compound  symmetry  case  method  mean atomic volume [Å^3/atom]  measured
ordered HgBeS0.5Se1.5  P3m1, trigonal  -  PET-OMAD-S (machine-learned potential)  21.6  -
Hg4SSe3  R3m  -  r2SCAN  28.7  -
Ba2ZnAgN  P4/mmm, tetragonal  -  SOGGA  24.6  -
ScW5  Cmmm, orthorhombic  -  PET-OMAD-S (machine-learned potential)  16.1  -
WPt2  I4/mmm, tetragonal  -  LDA  15.1  -
VMnZn  I4mm, tetragonal  -  SCAN+rVV10  12.3  -
8H-zinc monosulfide  -  at 6 GPa  optPBE-vdW  19.0  ZnS (8-layer polytype, P63mc) at ambient pressure: volume 19.71 Å³/atom (diffraction)
Li2TiN2  P-3m1, trigonal  -  vdW-DF2  9.2  -
Hf2MoPt  Fm-3m, cubic  -  LDA  17.0  -
VCu  Cmmm, orthorhombic  -  PBEsol  12.3  -
ordered W0.5Mo0.5S2  P-6m2, hexagonal  -2% uniaxial strain along [11-20]  r²SCAN+rVV10  17.8  -
ZnTiIrGa  F-43m, cubic  -  vdW-DF3-opt1  14.2  -
Na3H2F  P-3m1, trigonal  -  LDA  12.1  -
Au2PdInSb  P3m1  -  SG4  21.0  -
LiSiNO  Pmmn, orthorhombic  -  SCAN+rVV10  7.4  -
scheelite-type calcium molybdenum oxide  I4_1/a, tetragonal  +2% biaxial strain in the (110) plane  MACE-MPA-0 (machine-learned potential)  14.1  unstrained CaMoO4 (I41/a): volume 12.98 Å³/atom (diffraction)
SrYScTe4  P2/m  +2.4% biaxial strain in the (001) plane  PET-OMAD-S (machine-learned potential)  35.4  -
A15 V3As  Pm-3n  -  HSEsol  12.5  -
Cs2ScInBr6  R-3, rhombohedral  -  PBEsol  36.5  -
Na2PdPtP2S8  Fmmm, orthorhombic  -  r2SCAN  23.8  -
anatase-type ZrO2  I41/amd  -  rigid-ion Morse (force field)  14.2  ZrO2 (P21/c): volume 11.88 Å³/atom (diffraction)
LiMgZn3Al  R3m  -  r²SCAN+D3(BJ)  15.7  -
HfZrAu4Cu2Zn4  C2/m  -  r2SCAN  16.3  -
ordered Cd0.5Zn0.5Te  Pmm2, orthorhombic  -2% biaxial strain in the (001) plane  PBEsol  30.4  -